First-principles data

Cd4Zn2Se5Te in P3m1, at 2 GPa
functional: HISS+SOC
computed E_gap: 0.8 eV

YScCu₂ in P4/mmm, #123
functional: r2SCAN+D3(BJ)
formation energy: -0.2 eV per atom

Zr7TiN4 in Imm2
functional: r²SCAN
mean nearest-neighbour (NN) distance of titanium for a coordination number of 3: 2.141 angstrom

La₂O₂Te in I4/mmm, #139, under uniaxial strain of +2.25% in the [110] direction
functional: PBEsol
average volume per atom: 22 Å³/atom
lab value: unstrained La2O2Te (I4/mmm): volume 22.13 Å³/atom (diffraction)

Na₂Ga₂Se₃Te in C2, #5
functional: optB88-vdW
average electron effective mass: 0.21 m0

ScBiSbInO₆ in R3, #146
functional: HSE06
computed lowest direct band-gap energy E_dir: 4.345 eV

CsBC in P6̄m2, #187
functional: mBEEF
formation energy: 0.9 eV per atom

YNi₂Si₂ in I4/mmm, #139, ε_biax = +2% in the (110) plane, all other strains zero
functional: r2SCAN+SOC
density of states within about 0.2 eV of the Fermi energy: 0.616 states/eV per atom
elastic strain energy: 11.71 meV per atom
average in-plane stress (tensile positive): 6.015 GPa

Sr₂HfS₄ in Pbam, #55, under uniaxial strain of -0.5% in the [010] direction
functional: r2SCAN+D3(BJ)
⟨ε_∞⟩: 5.396
directionally averaged long-wavelength refractive index: 2.323

SrZn₅ in P6/mmm, #191
functional: r2SCAN+SOC
density of states within about 0.4 eV of the Fermi energy: 0.358 states/eV per atom

TaVWRu in P4mm, -4.5% uniaxial strain along [110], other dimensions held
functional: PET-MAD-S 1.6 (machine-learned potential)
remark: without LO-TO splitting
maximum zone-center phonon frequency (no LO-TO splitting): 298 1/cm

BeCd₂Te₃ in Cc, #9
functional: PBEsol
lattice parameter a: 7.538 angstrom
lattice parameter b: 13.20 angstrom
c-axis length: 7.489 angstrom
density: 5.798 g/cc
average distance from each atom to its closest neighbor: 2.557 angstrom
β angle of the conventional unit cell: 108.6 °

Ba₃Y₄O₉ in R3̄, #148
functional: PBEsol
m_h* (harmonic average over directions): 1.216 m0
Voigt–Reuss–Hill shear modulus: 49.89 GPa
aggregate Young's modulus Y (VRH): 130.5 GPa
stiffness matrix element C11: 189.9 GPa
stiffness matrix element C12: 85.89 GPa

MgCdPb₂P₄ in I4̄, #82
functional: PBEsol
lowest zone-centre optic mode frequency (negative when imaginary): 51.55 1/cm

alpha-ThSi2-type LaGe₂, ε = +1.5% along [001], all other strain components zero
functional: HSE06
computed E_gap: 0.0 eV
lab value: unstrained LaGe2 (ThSi2 type (tI12), I41/amd): band gap 0 eV (a metal, no gap)

SrPtZn in P4/nmm, #129
functional: PET-MAD-S 1.6 (machine-learned potential)
formation energy: -0.8 eV per atom

WGeSi in P6̄2m, #189
functional: PBEsol
formation energy: 0.3 eV per atom

CaZrGeO5 in C2/c, +1.6% biaxial strain in the (001) plane
functional: rigid-ion Morse (force field)
average volume per atom: 14 Å³/atom

Sc₂Se₂Te in Immm, #71, same cell size and shape as Y₂Se₂Te
functional: r²SCAN
average distance from each atom to its closest neighbor: 2.810 angstrom
mean distance d_avg of the 6 nearest atoms from the Sc site: 2.897 angstrom

GaB₂NAs₂ in P3m1, #156
functional: AM05
average volume per atom: 13 Å³/atom

LaLuInF₇ in Amm2, #38
functional: r²SCAN
remark: without LO-TO splitting
maximum zone-center phonon frequency (no LO-TO splitting): 499 1/cm

Na₂AgScCl₆ in R3̄, #148
functional: BEEF-vdW
m_h* (harmonic average over directions): 1.973 m0
Voigt–Reuss–Hill shear modulus: 8.40 GPa
aggregate Young's modulus Y (VRH): 22.77 GPa
stiffness matrix element C11: 35.08 GPa
stiffness matrix element C12: 21.46 GPa
stiffness matrix element C13: 19.32 GPa

ordered CdS₀.₇₅Se₀.₂₅ in Pmm2, #25
functional: PET-MAD-S 1.6 (machine-learned potential)
formation energy: -0.8 eV per atom

Rh₃Sn in Pm3̄m, #221
functional: rev-vdW-DF2
stiffness matrix element C44: 115.0 GPa
Poisson's ratio from the Hill-averaged bulk and shear moduli: 0.360
longitudinal wave velocity of the polycrystalline aggregate: 5.094 km/s
polycrystalline transverse sound velocity: 2.382 km/s
θ_D from the mean sound velocity: 322.2 K